First-principles data

Sb2Te3 (space group R-3m) | HSE06+D3 | net magnetic moment μ 0.00 μ_B/atom
Sn2Ag3Si3P6 (space group I-43m) | HSE06 | theoretical electronic band gap 0.51 eV
ordered Zr0.25Ti0.75N (space group R-3m), (01-18)-oriented surface | r2SCAN | surface formation energy 1.44 J/m²
BaSe2S (space group P-421m) | r2SCAN | elastic shear modulus 19 GPa | Young modulus 48 GPa
ordered GeTe0.875Se0.125 (space group R3m) | r²SCAN+rVV10 | E_f -0.05 eV/atom
gamma2-Al8Mn5 (space group R3m) | r2SCAN | largest atomic magnetic moment 3.29 μ_B | μ0M 0.23 T | abs((N_↑ − N_↓)/(N_↑ + N_↓)) at EF 18 %
wurtzstannite HgCu2GeS4 | r2SCAN | net magnetic moment μ 0.00 μ_B/atom
AlSiCN (space group Pmn21) | a calculation of effective masses (r²SCAN on HSE06's structure, without spin-orbit coupling) | splitting between the spin-up and spin-down conduction band minima 0.00 eV | energy separation to the next conduction band at the CBM 0.03 eV | smallest separation ΔE_min to the next band for near-edge hole states 0.12 eV | lowest hole effective mass in any crystal direction 0.29 m₀ | hole effective mass in the heaviest direction 4.63 m₀ | absolute VBM offset between spin channels 0.00 eV
W2SrO6 (space group C2/m), (11-1)-oriented surface | r2SCAN | ionization potential (IP) 5.04 eV
ThSb (space group Fm-3m) | r²SCAN+rVV10 | incompressibility 87 GPa; vs measured: bulk modulus 84 GPa (high-pressure X-ray diffraction)
AgTmO2 (space group R-3m) | HSE06 (remark: 4f moments left out) | net magnetic moment μ 0.00 μ_B/atom
Li8CaCd4 (space group I4/mmm) | r2SCAN | lowest principal value of ρe-ph at room temperature from r2SCAN with any correction for spin-orbit interaction 11.38 μΩ cm